DFT results

formula, symmetry, measured, method, volume [A^3/atom]
rutile FeF₂, P4₂/mnm, volume 12.16 Å³/atom (diffraction), rVV10, 12
Ni2TiSn, Fm-3m, volume 14.11 Å³/atom (diffraction), LDA, 13